Compound	Space group	Method	Result	experimental value
Na3LiBr3Cl	R3m, no. 160	PET-OMat-S (machine-learned potential)	modulus of rigidity (Hill average) 3.69 GPa; Hill Young's modulus EH 10.26 GPa; highest Γ-point phonon frequency of the simulation cell 286.1 cm^-1; ΔH_mix relative to Na3LiBr4 (P-43m) and Na3LiCl4 (P-43m) 1.893 meV atom⁻¹; Poisson's ratio νH in the Hill approximation 0.391; longitudinal wave velocity of the polycrystalline aggregate 2.998 km/s	-
tiemannite (mercuric selenide)	-	SevenNet-l3i5 (machine-learned potential)	modulus of rigidity (Hill average) 12.52 GPa; Hill Young's modulus EH 34.25 GPa; C11 52.92 GPa; C12 38.35 GPa; C44 17.99 GPa; Poisson's ratio νH in the Hill approximation 0.368	shear modulus 14.8 GPa (isotropic average of measured elastic constants), C11 69 GPa (0 K, 10 MHz ultrasonic pulse-echo), C12 43.1 GPa (single crystal, 298 K), C44 22.7 GPa (zinc blende, 292 K, ultrasound), Poisson's ratio 0.361 (isotropic average of measured elastic constants)
RuRhAl2	P4/mmm, no. 123	PET-MAD-S 1.6 (machine-learned potential)	modulus of rigidity (Hill average) 118.9 GPa; Hill Young's modulus EH 297.3 GPa; ΔH_mix relative to RhAl (Pm-3m) and RuAl (Pm-3m) -49.79 meV atom⁻¹; Poisson's ratio νH in the Hill approximation 0.250; longitudinal wave velocity of the polycrystalline aggregate 6.645 km/s; polycrystalline transverse sound velocity 3.835 km/s	-
Ga3Sn	Cm, no. 8	PET-OMat-S (machine-learned potential)	modulus of rigidity (Hill average) 18.39 GPa; Hill Young's modulus EH 48.20 GPa; Poisson's ratio νH in the Hill approximation 0.311; longitudinal wave velocity of the polycrystalline aggregate 3.370 km/s; polycrystalline transverse sound velocity 1.766 km/s; Debye temperature ΘD from the average sound velocity 206.6 K	-
Hg3Zn2Te5	Imm2	Stillinger-Weber (force field)	modulus of rigidity (Hill average) 16.85 GPa; Hill Young's modulus EH 45.17 GPa; highest Γ-point phonon frequency of the simulation cell 267.8 cm^-1; Poisson's ratio νH in the Hill approximation 0.340; longitudinal wave velocity of the polycrystalline aggregate 3.101 km/s; polycrystalline transverse sound velocity 1.526 km/s	-
HfZrTiN3	Imm2	PET-MAD-S 1.6 (machine-learned potential)	modulus of rigidity (Hill average) 136.8 GPa; Hill Young's modulus EH 341.1 GPa; Poisson's ratio νH in the Hill approximation 0.246; longitudinal wave velocity of the polycrystalline aggregate 6.761 km/s; polycrystalline transverse sound velocity 3.921 km/s; Debye temperature ΘD from the average sound velocity 579.3 K	-
MgZnCl4	C2/m, no. 12	SevenNet-0+D3(BJ) (machine-learned potential)	modulus of rigidity (Hill average) 11.66 GPa; Hill Young's modulus EH 29.78 GPa	-
Mg2CdHg2S5	I-4m2, no. 119	SevenNet-l3i5+D3(BJ) (machine-learned potential)	modulus of rigidity (Hill average) 13.76 GPa; Hill Young's modulus EH 38.14 GPa; C11 79.53 GPa; C12 39.01 GPa; C13 50.14 GPa; C33 63.36 GPa	-